First-principles data

Crystal, Symmetry, Case, expt., Method, Remark, Result
Sr3SSe2, P-3m1, -0.5% [1-100] uniaxial strain, -, optB86b-vdW, -, E_strain 0.173 meV per atom; uniaxial stress σ (positive in tension) -0.330 GPa
Cd4Zn3Se7, R3m, -, -, r2SCAN, -, electron effective mass m* 0.10 m₀
NdCuSi, P63/mmc, -, volume = 20.01 Å³/atom (diffraction), MACE-MPA-0 (machine-learned potential), -, volume per atom 20.4 Å³ per atom
KGaSiS4, I-4, -, -, HSE06, -, enthalpy of formation -0.97 eV per atom
NaLuSb2O6, R3, at the lattice parameters of NaLuBi2O6, -, HISS, -, computed VBM–CBM gap 3.16 eV
LaCu2Au, P4/mmm, -, -, r2SCAN, -, computed VBM–CBM gap 0.00 eV
K2NaLiTeSe, I212121, -, -, PBEsol, -, volume per atom 29.1 Å³ per atom
CuScSn, P63mc, at the lattice parameters of CuTiSn, -, r2SCAN-L, -, DOS within ~0.2 eV of EF 0.478 states/eV per atom
K3SeO4H, P-43m, -, -, PBEsol, -, static dielectric constant ε0 6.1
KTlS3, Cmc21, -, -, PET-OMat-S (machine-learned potential), -, volume per atom 28.2 Å³ per atom
CaInAlGe2, P3m1, -, -, MACE-MPA-0 (machine-learned potential), without LO-TO splitting, ω_max(Γ) 227 cm^-1
BaPbGe2O6, Fm-3m, -, -, PBEsol, -, softest optical mode frequency at q = 0 (negative if unstable) 49.42 cm^-1